SevenNet-l3i5 (machine-learned potential) run on LiNbO3-type zinc metagermanate finished: atomic volume = 10.0 Å³ per atom
SCAN run on cesium hexafluoroplatinate(IV) [No. 164] finished: atomic volume = 18.3 Å³ per atom
HSE06+D3 run on Sb4TeSe3Cl4 [No. 156], biaxially strained by -0.8% in the (0001) plane finished: atomic volume = 29.8 Å³ per atom
DFT-PBEsol run on triiron silicide [No. 225] finished: atomic volume = 10.6 Å³ per atom [observed: volume 11.24 Å³/atom (diffraction)]
HSE06+D3 run on ordered Mo0.5W0.5S1.75Te0.25 [No. 156], uniaxial [11-20] strain of -0.8% finished: atomic volume = 18.5 Å³ per atom
r²SCAN+D3(BJ) run on ordered Ga0.875Al0.125Te0.125Se0.875 [No. 156], uniaxial [1-100] strain of -1% finished: atomic volume = 25.1 Å³ per atom
r²SCAN+D4 run on C10H10F6IN2P [No. 12], biaxially strained by -1.5% in the (100) plane finished: atomic volume = 11.6 Å³ per atom [observed: unstrained C10H10F6IN2P (C2/m): volume 12.51 Å³/atom (240 K, diffraction)]
DFT-r2SCAN run on Cu3AsCl3 [No. 6] finished: atomic volume = 21.2 Å³ per atom
DFT-r2SCAN run on Ti2TaMoCu2 [No. 99] finished: atomic volume = 14.9 Å³ per atom
SCAN run on SrPd3Cu2 [No. 191] finished: atomic volume = 17.3 Å³ per atom
DFT-r2SCAN run on FeTi2Si2 [No. 12] finished: atomic volume = 13.8 Å³ per atom
PET-OMAD-S+D3(BJ) (machine-learned potential) run on ordered Mg0.5Zn0.25Hg0.25S0.25Se0.75 [No. 6], P = 2 GPa finished: atomic volume = 23.3 Å³ per atom
rev-vdW-DF2 run on HgN6 [No. 14], biaxially strained by -1.5% in the (100) plane finished: atomic volume = 16.5 Å³ per atom
PET-OMAD-S+D3(BJ) (machine-learned potential) run on C22H17N [C2], at 3 GPa finished: atomic volume = 7.9 Å³ per atom [observed: C22H17N (C2) at ambient pressure: volume 9.67 Å³/atom (133 K, diffraction)]
DFT-PBEsol run on ZrNbO4 [No. 47] finished: atomic volume = 12.2 Å³ per atom
DFT-PBEsol run on Cd5OTe4 [No. 119], uniaxial [001] strain of -1.2% finished: atomic volume = 29.2 Å³ per atom